[r2SCAN+rVV10] arsenopyrite-type RuSbS: cell volume per atom = 18.3 Å³ per atom
[r²SCAN] Mn₃CoSi₄ (space group R3, no. 146): calculated VBM–CBM gap = 0.00 eV
[r²SCAN] MnFe₄Ga(0001) surface (space group P-3m1, no. 164): E_vac − E_F = 4.56 eV
[r2SCAN+U] antifluorite Na₂O, spin-restricted: bulk modulus B = 53 GPa; vs expt.: Na2O (Fm-3m): bulk modulus = 55.6 GPa (synchrotron powder X-ray diffraction in a diamond anvil cell)